DFT results

1. nickeline (NiAs) (P63/mmc): PBE E_form -0.26 eV per atom [experimental value: formation enthalpy = -73.3 kJ/mol (298.15 K)]
2. monoclinic Nb2W2Mo (Cm), zirconium incorporated on the niobium sublattice (Zr_Nb) (8-fold site), 16.7% Zr: TPSS electronic DOS in a window of about ±0.4 eV centered on the Fermi energy 0.659 states/eV per atom
3. hexagonal Na6SiTe (P-6m2), (11-20) surface, 5.3 Å film: PBE mean nearest-neighbour (NN) spacing 2.994 Å, distance between the top and bottom atomic planes of the slab 3.519 Å, shortest interatomic distance d_min 2.919 Å
4. B1 YP: SevenNet-0 (machine-learned potential) compression modulus 88 GPa
5. rhombohedral ordered CdI1.5Cl0.5 (R-3m), two-dimensional crystal, 1 layer: HSE06@PBE computed lowest direct bandgap 3.131 eV
6. orthorhombic LiAg3Pd2H4 (Amm2), (010) surface, 6.9 Å film: SevenNet-l3i5 (machine-learned potential) surface formation energy 0.57 J/m^2
7. γ-Si3N4 (Fd-3m): PBE0 computed width of the largest electronic gap close to EF 5.419 eV, computed HOMO-LUMO gap 5.419 eV [experimental value: band gap = 4.8 eV (c (cubic))]
8. tetragonal MgH2, (100) surface, 13.5 Å film: r2SCAN+D3(BJ) electron affinity (EA) 2.47 eV
9. monoclinic AlNbN2Br2 (Pm): rSCAN (remark: doubtful: it includes the strain energy of another functional's geometry) E_form -1.03 eV per atom
10. tetragonal LiMgAs (P4/nmm), (100) surface, 11.8 Å film: PBE+D3(BJ) E_vac − EF 3.63 eV
11. monoclinic Sb2SeSTe (P2/m), germanium incorporated on the antimony sublattice (Ge_Sb) (next to 2 S, 1 Se and 3 Te), 1 in 16: r2SCAN+rVV10 computed width of the largest electronic gap close to EF 0.572 eV, computed HOMO-LUMO gap 0.000 eV
12. hcp Ag (P63/mmc), (0001) surface, 12.1 Å film: PBE+SOC (remark: doubtful: it includes the strain energy of another functional's geometry) surface formation energy 0.89 J/m^2 [experimental value: Ag (Fm-3m): mean surface energy = 1.14 J/m² (crystal-vapour)]
13. rhombohedral ordered Sn0.25Si0.25Ge0.5 (R3m), (11-20) surface, 4.1 Å film, hydrogen-capped: PBEsol IP 4.95 eV
14. orthorhombic Ga2Al2SbAs3 (Amm2), neutral arsenic vacancy defect (Vac_As) (site 2 of 2), 48-atom cell, from the pure elements: PBEsol formation enthalpy 3.48 eV
15. Al2Se3 (Cc): r2SCAN computed width of the largest electronic gap close to EF 2.518 eV, computed HOMO-LUMO gap 2.518 eV [experimental value: band gap = 3.1 eV]
16. Au, (111) film, about 12 Å thick, with Cu for the outermost Au: PBEsol electronic DOS in a window of about ±0.2 eV centered on the Fermi energy 0.309 states/eV per atom
17. trigonal In2AlSb3 (P3m1), neutral interstitial aluminum (Al_i), 24-atom cell, from the pure elements: r2SCAN formation enthalpy 2.23 eV
18. rhombohedral WSTe (R3m), two-dimensional crystal, 1 layer: PBE+D3(BJ) cleaving energy 0.67 J/m^2
19. Sn2SeTe (P21/m), sheet, 1 layer: rev-vdW-DF2 electron affinity (EA) 3.58 eV
20. tetragonal ordered Ga0.5Al0.5P (P-4m2), neutral phosphorus on the aluminum site (P_Al), 32-atom cell: PBEsol average outward relaxation of the first-neighbor shell around the defect 0.035 Å, largest displacement magnitude among host-lattice atoms 0.035 Å
21. hexagonal ZrSiC2 (P63mc): TPSS computed width of the largest electronic gap close to EF 0.836 eV, computed HOMO-LUMO gap 0.836 eV
22. B2 ScAg (Pm-3m), gold incorporated on the silver sublattice (Au_Ag), 1 in 16: PBEsol electronic DOS in a window of about ±0.4 eV centered on the Fermi energy 1.010 states/eV per atom
23. Mg2SSe (P3m1), (11-20) surface, 6.2 Å film: PBE mean nearest-neighbour (NN) spacing 2.452 Å, distance between the top and bottom atomic planes of the slab 4.568 Å, shortest interatomic distance d_min 2.374 Å
24. B2 AlCo (Pm-3m): r2SCAN+rVV10 Debye temperature from elastic wave velocities 682.5 K [experimental value: Debye temperature = 630 K (calorimetric, adiabatic low-temperature calorimetry)]
25. monoclinic Ta5Nb (P2/m), (100) surface, 5.7 Å film: r2SCAN+D3(BJ)-ATM (remark: doubtful) DOS at the Fermi level 1.083 states/eV per atom
26. zinc-blende AlAs (F-43m), (110) surface, 16.2 Å film: HSE06 computed lowest direct bandgap 2.314 eV [experimental value: bulk AlAs (F-43m): smallest direct gap = 2.9 eV (300 K)]
27. monoclinic Fe3NiSb3As5 (Pm): PBE V/N 17.5 Å3/atom
28. RbO3Br (R3m), (11-20) surface, 9.2 Å film: PBE0@PBE electron affinity (EA) 1.54 eV
29. tetragonal Pb2HfTiO6 (I4/m): LDA+U V/N 12.7 Å3/atom
30. LiNbO3-type LiTaO3, neutral lithium on the tantalum site (Li_Ta), 40-atom cell, from the pure elements: PBE formation enthalpy 13.29 eV
31. hexagonal Sc2Al (P63/mmc), (11-20) surface, 7.3 Å film: PBE surface formation energy 1.28 J/m^2
32. cubic EuS (Fm-3m): PBEsol V/N 23.3 Å3/atom [experimental value: volume = 26.58 Å³/atom (diffraction)]